Computed values

GGA-PBEsol run on magnesium silver vanadium oxide MgAgVO₄ (I-4) finished: lowest optical phonon at the zone centre (negative if imaginary) = 46.61 cm⁻¹, mean electronic relative permittivity = 3.887, mean lattice thermal conductivity at 300 K = 1.134 W/(m K), lattice thermal conductivity across the c axis at 300 K = 1.172 W/(m K), lattice thermal conductivity along the c axis at 300 K = 1.058 W/(m K), mean lattice thermal conductivity at 300 K with a single isotope of each element = 1.134 W/(m K)
r²SCAN run on Zr₃AlC₂ MAX phase finished: density = 5.614 g/cm³, mean distance to the nearest neighbour = 2.417 Å, lattice constant a = 3.335 Å, lattice constant c = 19.94 Å, mean distance from the Zr site to its first shell of neighbours = 2.325 Å; vs experiment: density 5.77 g/cm³ (theoretical density from lattice parameters), a = 3.333, c = 19.951 Å (XRD)
HSE run on barium strontium arsenide Ba₂SrAs₂ (P-3m1), -1.5% (0001) biaxial strain finished: calculated band gap = 1.11 eV
HSE run on Tl2AsF5 (I4mm) finished: lowest optical phonon at the zone centre (negative if imaginary) = -36.14 cm⁻¹